Pb2GeSi (R3m)
functional: DFT-PBE
remark: without LO-TO splitting
highest zone-center phonon: 275 cm-1

wurtzite gallium(III) phosphide (P6_3mc, hexagonal)
functional: DFT-PBEsol
remark: without LO-TO splitting
highest zone-center phonon: 366 cm-1
experimental value: GaP (zincblende, F-43m): highest zone-centre phonon 365 cm⁻¹ (quoted experimental phonon frequency)

Ta2VCN2 (P3m1)
functional: SevenNet-l3i5 (machine-learned potential)
remark: without LO-TO splitting
highest zone-center phonon: 782 cm-1

TiW (P2_1/m, monoclinic), (001) biaxial strain, ε = +1%
functional: EAM (force field)
remark: without LO-TO splitting
highest zone-center phonon: 300 cm-1

CoNi3Ge2Si2 (Pm, monoclinic)
functional: SevenNet-l3i5 (machine-learned potential)
remark: without LO-TO splitting
highest zone-center phonon: 364 cm-1

YTaS4 (P-4m2)
functional: DFT-PBEsol
remark: without LO-TO splitting
highest zone-center phonon: 363 cm-1

stannite Cu2CdSiTe4, at 2 GPa
functional: DFT-PBEsol
remark: without LO-TO splitting
highest zone-center phonon: 367 cm-1

cadmium tin diarsenide (CdSnAs2) (I-42d, tetragonal), lattice fixed to that of CdGeAs2
functional: PET-OMat-S (machine-learned potential)
remark: without LO-TO splitting
highest zone-center phonon: 248 cm-1